Crystal  Space group  Functional  Remark  Bulk elastic modulus [GPa]  lab value
Nb2VCN2  P-3m1  SevenNet-0 (machine-learned potential)  -  301  -
Li2TaAsO6  No. 148  DFT (PBE)  -  161  -
chalcopyrite zinc silicon phosphide  No. 122  r2SCAN meta-GGA  -  94  bulk modulus 97.5 GPa (powder)
HfCoNi2Si4  No. 6  MACE-MPA-0 (machine-learned potential)  -  141  -
Zn5C2Te  No. 189  MACE-MPA-0+D3(BJ) (machine-learned potential)  -  61  -
LuSi2NbO8  No. 119  DFT (PBE)  -  197  -
TeSnO4  Cmmm  SevenNet-l3i5 (machine-learned potential)  -  156  -
Li4AgAlSn2  No. 12  PET-OMAD-S (machine-learned potential)  -  35  -
Fe3CoPt3Ni5  No. 47  PET-OMat-S (machine-learned potential)  -  172  -
CuAl2  I4/mmm  r2SCAN meta-GGA  -  111  CuAl2 (I4/mcm): bulk modulus 117 GPa (powder, equation of state fit)
ordered W0.5Mo0.5SSe  No. 187  GFN1-xTB (tight binding)  doubtful: it relaxed to a cell whose proportions differ from the given one's by over 8%  55  -
IrWO5  Amm2  SevenNet-l3i5 (machine-learned potential)  -  192  -
Rb2BiNbO6  No. 225  DFT (PBEsol)  -  142  -
In3PSb2  No. 156  DFT (PBEsol)  -  48  -
Ca3AsI3  No. 221  r2SCAN meta-GGA  -  33  -
RuCo2Si6  No. 164  MACE-MPA-0 (machine-learned potential)  -  173  -